Simulation summary

1. tetragonal InGa2 (space group I4/mmm), at the lattice parameters of InSn2: r²SCAN average DOS within approximately ±0.2 eV of the Fermi level 0.493 states/eV per atom, average Fermi velocity 9.026 10⁵ m/s, elastic tensor component C11 8.65 GPa, elastic tensor component C12 2.72 GPa, elastic tensor component C13 2.80 GPa, elastic tensor component C33 -5.12 GPa
2. hexagonal Pt7Pd2 (space group P-62m): EAM (force field) lowest optical-branch frequency at the BZ center (negative for an imaginary mode) 41.49 cm^-1
3. GaBN2 (space group R3m): PET-OMat-S (machine-learned potential) G_Hill 116.2 GPa, polycrystalline Young's modulus (Hill) 298.2 GPa, elastic tensor component C11 342.4 GPa, elastic tensor component C12 190.9 GPa, elastic tensor component C13 94.69 GPa, elastic tensor component C33 639.3 GPa
4. C5Cl3MnO5Sn (space group P21/c), +1% biaxial strain in the (001) plane: LDA conduction-band effective mass 1.66 mₑ
5. orthorhombic Ta2SnSe4 (space group Imm2), under biaxial strain of +3.6% in the (100) plane: PBEsol theoretical bandgap energy 0.00 eV
6. ZnNbVO6 (space group Cm), +2% uniaxial strain along [100], other dimensions held: PET-OMat-S (machine-learned potential) strain-induced change in total energy 2.208 meV per atom, axial stress under uniaxial loading (tensile positive) 2.848 GPa
7. triclinic C10H6Te2 (space group P-1): PET-OMat-S (machine-learned potential) (remark: doubtful: it includes the strain energy of another functional's geometry) formation energy from the elements 0.13 eV per atom
8. monoclinic Rh7Sn3 (space group C2/m): AM05 average DOS within approximately ±0.2 eV of the Fermi level 0.677 states/eV per atom
9. monoclinic Ba3Sr2PbO6 (space group C2), at the lattice parameters of Ba3Sr2CaO6: HSE06 theoretical minimum vertical band gap 3.704 eV
10. He (space group Im-3m), at 1.5 GPa: HSE06+BSE Eb (lowest direct exciton) 5.542 eV, energy of the first bright exciton 16.20 eV, BSE refractive index at 589 nm 1.178
11. rhombohedral AgInSeS (space group R3m): r²SCAN+D4 mean atomic volume 20.9 Å³/atom
12. trigonal Ni2Mn (space group P-3m1): PBEsol (remark: not the ground state) average DOS within approximately ±0.2 eV of the Fermi level 1.425 states/eV per atom, average Fermi velocity 2.586 10⁵ m/s, spin polarisation of the electronic states near the Fermi level 14.59 %, maximum site-projected spin moment 2.637 μ_B, magnetocrystalline anisotropy energy (positive for an easy axis) 0.161 meV per atom, MAE density (easy axis if positive) 2.369 MJ/m³
13. Rb5CuBiAs (space group R3m): SevenNet-l3i5 (machine-learned potential) mean atomic volume 39.8 Å³/atom
14. thortveitite (Sc2Si2O7) (space group C2/m), at a pressure of 10 GPa: PBEsol mean atomic volume 10.9 Å³/atom [expt.: Sc2Si2O7 (C2/m) at ambient pressure: volume 11.47 Å³/atom (diffraction)]
15. BeZn4Se5 (space group I-4): TASK theoretical minimum vertical band gap 3.288 eV
16. cubic LiTiRhPb (space group F-43m): r²SCAN elastic tensor component C44 62.17 GPa, Poisson's ratio νH in the Hill approximation 0.337, longitudinal sound speed in the polycrystalline material 4.476 km s⁻¹, vt (polycrystal) 2.221 km s⁻¹, Debye temperature from elastic wave velocities 294.2 K
17. Sr2TiBiSe6 (space group R-3): MACE-MPA-0 (machine-learned potential) mean atomic volume 28.6 Å³/atom
18. Cu6Ga (space group R-3m), on the lattice of Cu6Pb: PET-OMAD-S (machine-learned potential) elastic tensor component C11 148.1 GPa, elastic tensor component C12 67.59 GPa, elastic tensor component C13 42.18 GPa, elastic tensor component C33 33.58 GPa, elastic tensor component C44 22.12 GPa
19. hexagonal NiRu7 (space group P-6m2), under biaxial strain of -1% in the (10-10) plane: PBEsol reflectivity R(λ = 589 nm) 70.27 %, index of refraction at 589 nm 4.902, Im(ñ) at 589 nm 5.578, index of refraction at 193 nm 0.766, Im(ñ) at 193 nm 2.693
20. tetragonal BaSnZrTiO6 (space group P4mm), under biaxial strain of -0.75% in the (001) plane: r²SCAN a 3.951 Å, c-axis lattice parameter 8.978 Å, ρ_calc 5.817 g/cc, mean NN distance 2.073 Å, minimum distance from Ti to its nearest neighbors 1.771 Å, longest Ti bond length in the first coordination shell 2.192 Å
21. Zn3SbI3 (space group Pm): r²SCAN a 7.208 Å, unit-cell parameter b 4.405 Å, c-axis lattice parameter 7.549 Å, ρ_calc 4.840 g/cc, mean NN distance 2.632 Å, conventional unit cell angle β 90.27 deg
22. tetragonal ZnIn2GeAs4 (space group I-42m): PBEsol lowest optical-branch frequency at the BZ center (negative for an imaginary mode) 55.75 cm^-1
23. trigonal ordered Sn0.0625Ge0.875Si0.0625 (space group P3m1): PET-OMat-S (machine-learned potential) mean atomic volume 24.4 Å³/atom
24. Ru3Cu (space group Pmm2): PBEsol lowest optical-branch frequency at the BZ center (negative for an imaginary mode) 129.9 cm^-1
25. triclinic C7H6ClNO2 (space group P-1): rVV10 (remark: doubtful) conduction-band effective mass 4.05 mₑ
26. triclinic CdGa2S2Se2 (space group P1), at the lattice parameters of MnGa2S2Se2: HSE06 theoretical bandgap energy 2.81 eV [expt.: unstrained CdGa2S2Se2 (phase not stated): band gap 2.67 eV (300 K, direct, absorption)]
27. trigonal IrNi4Ag3 (space group P3m1): PET-OMat-S (machine-learned potential) G_Hill 46.58 GPa, polycrystalline Young's modulus (Hill) 126.8 GPa, elastic tensor component C11 249.2 GPa, elastic tensor component C12 136.1 GPa, elastic tensor component C13 95.92 GPa, elastic tensor component C33 223.8 GPa
28. triclinic C16H8N2 (space group P-1), at a pressure of 0.5 GPa: HSE06+D3 theoretical bandgap energy 2.11 eV
29. tetragonal AgCuHgGeTe4 (space group I-4): B3LYP theoretical minimum vertical band gap 0.481 eV
30. B11 TiAg (space group P4/nmm): HSE06 theoretical bandgap energy 0.00 eV
31. tetragonal Hf4N2O5 (space group I4cm): HISS conduction-band effective mass 0.76 mₑ
32. TaW2Al6 (space group C222): EAM (force field) mean atomic volume 16.8 Å³/atom